Compound & Space group & System & Functional & Remark & Result & lab value \\
\hline
zinc-blende Sn$_{0.5}$Ge$_{0.5}$ & - & at 3 gigapascals & PET-OMat-S (machine-learned potential) & without LO-TO splitting & ω$_{max}$(Γ) 237 cm^-1 & - \\
Al3GaN4 & Pm-3m & - & PBEsol & without LO-TO splitting & ω$_{max}$(Γ) 676 cm^-1 & - \\
Co3Ge2 & P-6m2 & -0.75% uniaxial strain along [0001] & PBEsol & - & lattice constant a 3.889 angstrom; unit cell dimension c 4.767 angstrom; density ρ 8.564 g/cm³; average distance from each atom to its closest neighbor 2.300 angstrom; shortest bond length from Co to its first coordination sphere 2.246 angstrom; longest Co bond length in the first coordination shell 2.559 angstrom & - \\
InGaSSe & - & 2D sheet & r2SCAN & doubtful & electron affinity χ 4.33 eV & - \\
rhombohedral Mg$_3$GaAlO$_6$ & R3m, rhombohedral & +1.5% [0001] uniaxial strain, lateral dimensions fixed & PBE & doubtful & directionally averaged hole effective mass (harmonic mean) 2.835 mₑ & - \\
Ti2CrCN2 & P-3m1 & -2.25% biaxial strain in the (11-20) plane & PBEsol & - & net magnetization 0.36 Bohr magnetons per atom & - \\
trigonal chromium(II) bromide (CrBr$_2$) & P$\bar{3}$m1, trigonal & - & LDA & - & total DOS at the Fermi energy 1.420 states/eV per atom; average v$_F$ 1.474 10⁵ m/s; spin polarisation of the electronic states near the Fermi level 100 %; highest spin moment of any atom 3.526 μB & - \\
CsCl-type HfCo & - & - & r2SCAN & doubtful & density of electronic states g(E) within roughly 0.2 eV on either side of the Fermi level 0.392 states/eV per atom; spin polarisation of the electronic states near the Fermi level 64.49 % & - \\
Cs2Sn2Cl3Br3 & Pmm2 & +2.4% biaxial strain in the (001) plane, other dimensions held & HSE06 & - & theoretical E$_g$^dir 1.708 eV & unstrained CsSnCl1.5Br1.5 (alloy, Pm-3m): band gap = 2.26 eV (diffuse reflectance) \\
NbSeTe & - & sheet, on the lattice of MoSeTe & PBE & - & average distance from each atom to its closest neighbor 2.651 angstrom; thickness d from the bottommost to the topmost atom 3.620 angstrom; mean Nb-site bond distance (CN = 6) 2.686 angstrom & - \\
monoclinic Mg4TeSeS2 & Cm & - & r2SCAN & - & electron effective mass m* 0.27 mₑ & - \\
tetragonal BaCoAgIn$_2$ & I4mm, tetragonal & - & SevenNet-0 (machine-learned potential) & - & E$_{form}$ -0.10 eV per atom & - \\